[SCAN+rVV10] DyZnSi (P-6m2, hexagonal): net spin moment = 1.7 μB/atom
[EAM (force field)] CoCu4Al7 (Cmm2, orthorhombic) (remark: without LO-TO splitting): highest-frequency Γ mode without LO–TO splitting = 317 cm^-1
[r2SCAN+SOC] TiPo (P63/mmc, hexagonal): mean atomic volume = 24 Å^3/atom; vs lab value: volume = 22.66 Å³/atom (diffraction)
[LDA+SOC] WAs (I41md), on the lattice of WP: electronic DOS in a window of about ±0.2 eV centered on the Fermi energy = 0.534 states/eV per atom, mean Fermi speed = 4.585 10⁵ m/s
[CAM-B3LYP] AgZnCdTlS4 (Ama2, orthorhombic): computed band gap = 4.0 eV
[PET-OMat-S (machine-learned potential)] Ta5MoSi4 (P4/m, tetragonal): elastic tensor component C44 = 138.3 GPa, Poisson's ratio (Hill) = 0.263, vL (polycrystal) = 5.545 km s⁻¹, S-wave velocity of the polycrystalline material = 3.147 km s⁻¹, Debye temperature ΘD from the average sound velocity = 416.6 K
[PET-MAD-S 1.6 (machine-learned potential)] BaRa2Al3Si3H3 (R3, rhombohedral): polycrystalline shear modulus in the Voigt-Reuss-Hill approximation = 29.74 GPa, Young's modulus (Voigt–Reuss–Hill average) = 73.42 GPa, elastic tensor component C11 = 100.5 GPa, elastic tensor component C12 = 24.50 GPa, elastic tensor component C13 = 26.92 GPa, elastic tensor component C33 = 64.51 GPa
[PET-OMAD-S+D3(BJ) (machine-learned potential)] C12H18Cd2Cl4N6Se2 (P-1, triclinic) (remark: without LO-TO splitting): highest-frequency Γ mode without LO–TO splitting = 3303 cm^-1
[DFT-PBEsol] ramsdellite TiO2, +2% (100) biaxial strain: mean atomic volume = 12 Å^3/atom; vs lab value: unstrained TiO2 (Pnma): volume = 11.43 Å³/atom (diffraction)
[DFT-HSE06] Pr2Zr2O5S2 (I4/mmm, tetragonal), pressure: 7.5 GPa: computed band gap = 2.8 eV
[MACE-MPA-0 (machine-learned potential)] IrNi2Si6 (I4/mmm, tetragonal): elastic tensor component C44 = 54.01 GPa, Poisson's ratio (Hill) = 0.380, vL (polycrystal) = 6.123 km s⁻¹, S-wave velocity of the polycrystalline material = 2.694 km s⁻¹, Debye temperature ΘD from the average sound velocity = 374.3 K
[PBEsol+D3(BJ)] CH4N2O (P-421m), at 3 GPa: electron effective mass m* = 1.86 mₑ
[LAK] Rb2AgF5 (P4/mmm, tetragonal), uniaxial ε_[100] = -1.5%, ε⊥ = 0: computed band gap = 0.0 eV
[DFT-r2SCAN] IrPdSi2 (Pmc21, orthorhombic): ρ = 10.13 g/cc, mean distance to the closest neighbouring atom = 2.414 Å, unit-cell parameter a = 3.479 Å, b lattice parameter = 6.112 Å, cell parameter along the c axis = 5.473 Å, average Ir-site bond length (10 nearest neighbors) = 2.635 Å
[DFT-HSE06] FeGeO2 (P4/nmm), on the lattice of SnGeO2: computed band gap = 1.4 eV
[vdW-DF3-opt1] CBrN (P4/nmm, tetragonal): lowest ω_opt(Γ) (< 0 if imaginary) = 64.75 cm^-1
[WC] MoWC2 (P-6m2), on the lattice of NbMoC2: electronic DOS in a window of about ±0.2 eV centered on the Fermi energy = 0.207 states/eV per atom, mean Fermi speed = 4.809 10⁵ m/s
[DFT-HSE06] Sr4IrAg3 (R-3m): bulk modulus B = 33 GPa
[RS-DDH] C14H14N4O6 (P-1, triclinic), ε_[010] = -2.4%, uniaxial: computed band gap = 5.2 eV
[DFT-PBEsol] YInAl2N4 (C2/m, monoclinic): Debye temperature ΘD from the average sound velocity = 671.9 K
[HSE06+D3] SnCl3Br (Pmn21, orthorhombic), pressure: 0.5 GPa: mean atomic volume = 34 Å^3/atom
[RPA@r2SCAN] MgScRhPt (F-43m, cubic): formation enthalpy = -1.0 eV/atom
[DFT-r2SCAN] Cu2Nb2O7 (C2/m, monoclinic): mean atomic volume = 13 Å^3/atom
[r2SCAN+SOC] Ni, ε_[111] = -1.5%, uniaxial: net spin moment = 0.7 μB/atom; vs lab value: unstrained Ni (Fm-3m): saturation moment per atom = 0.62 μB (experimental value quoted from the CRC Handbook)